monoclinic CuRhTe₄ (P2₁/c, monoclinic) | r²SCAN | atomic volume 23.6 Å³ per atom
(010)-oriented monoclinic CdZn₂O₃ surface (Cc, monoclinic) | the study of adsorption in HSE06+D4 (starting from r2SCAN's structures) (remark: at this coverage) | E_ads(H) from HSE06+D4 -0.177 eV
SiTeS (P21/c) | r2SCAN+rVV10 | bulk modulus B 13 GPa
tetragonal SrTe₂ (I4/mcm, tetragonal) | r2SCAN+rVV10 | computed smallest direct band-gap energy Eg,dir 1.64 eV
(110)-oriented orthorhombic Y₃GaO₆ surface (Cmc2₁, orthorhombic) | r²SCAN | depth of the conduction band minimum below the vacuum level in semilocal DFT 1.16 eV | semilocal ionisation potential IP = E_vac − EV 5.61 eV
wurtz-stannite Cu₂MgSiSe₄ | HSE06 with spin-orbit coupling where it matters, averaged at 300 K, over all directions | ⟨mh*⟩ (HSE06) 0.74 m_0
rhombohedral Er₂SnI₂ (R3̄m, rhombohedral) | HSE06+D3 | crystallographic density Dx 7.22 g/cc | energy relative to competing phases 20 meV/atom
raspite (lead tungsten oxide) (P2₁/c, monoclinic) | r²SCAN | bulk modulus B 58 GPa [measured: PbWO4 (I41/a): bulk modulus = 64 GPa (single crystal, high-pressure single-crystal X-ray diffraction)]
Ni6GeSi (P4/mmm) | r²SCAN | crystallographic density Dx 8.79 g/cc | energy relative to competing phases 0 meV/atom | cohesive energy per atom 4.88 eV/atom | electronic DOS g(EF) 0.48 per eV per atom
monoclinic Ga₂Al₂SiO₈ (C2/m, monoclinic), ion: H, by: interstitial, directions: 3 | r2SCAN (on a learned potential's structures, which DFT didn't relax again where its forces were small, with any size correction from that potential's own relaxations) | migration energy Em for 3D diffusion of H_i 1.97 eV
Ba8La15TiO32 (C2/m) | r²SCAN | crystallographic density Dx 5.51 g/cc | energy relative to competing phases 57 meV/atom | cohesive energy per atom 6.42 eV/atom
cubic ZrW₂₄Mo₇ (Fm3̄m, cubic) | r²SCAN | net magnetization 0.00 μB/atom
(023)-oriented monoclinic Pd₅Ge surface (C2/m, monoclinic) | the study of adsorption in HSE06+D4 (starting from r2SCAN's structures) | E_ads(H) from HSE06+D4 -0.83 eV | E_ads(S) from HSE06+D4 -1.76 eV | difference in adsorption energies ΔE_ads(H) − ΔE_ads(S) from D4-corrected HSE06 0.93 eV
tetragonal ordered Zr₁.₅Ti₀.₅Cu (P4mm, tetragonal) | r²SCAN | E_f -0.11 eV/atom
triclinic Lu₄Hf₃O₁₂ (P1̄, triclinic) | r²SCAN | atomic volume 12.6 Å³ per atom
monoclinic CaFeTeO₆ (C2, monoclinic) | r2SCAN+rVV10 | atomic volume 12.4 Å³ per atom
orthorhombic Li₂HgSBr₂ (Cmc2₁, orthorhombic) | HSE06+D3 | computed smallest direct band-gap energy Eg,dir 4.67 eV | computed band-gap energy (incl. SOC) 4.55 eV | crystallographic density Dx 4.68 g/cc | energy relative to competing phases 43 meV/atom
tetragonal Hg₄BeTe₅ (I4̄, tetragonal) | r2SCAN+rVV10 | computed band-gap energy 0.29 eV
CdS (P6222), interstitial H | the study of a defect (r2SCAN, against HSE06's band edges) | E_f(defect) at EF = (EV + EC)/2 for the most favorable chemical potentials 0.73 eV | formation energy of interstitial H⁺ with the Fermi level at the valence band maximum (H₂ gas reference) -0.02 eV
monoclinic Nd₂OsSi₂ (C2/m, monoclinic) | r²SCAN | crystallographic density Dx 8.22 g/cc | energy relative to competing phases 0 meV/atom | electronic DOS g(EF) 0.50 per eV per atom
B2 LaZn | r²SCAN | modulus of rigidity (G) 27 GPa | Young's modulus 69 GPa
orthorhombic Nb₃AlC (Cmcm, orthorhombic), Clᵢ defect | r²SCAN (remark: with one C atom pushed out of its site, with the framework broken) | Eb of one added Cl atom -3.46 eV
c-sodium tetraselenophosphate | r2SCAN+rVV10 | E_f -0.90 eV/atom
LiPb2NiO6 (P1), neutral O vacancy, O-rich | r²SCAN | defect formation enthalpy ΔHf 1.60 eV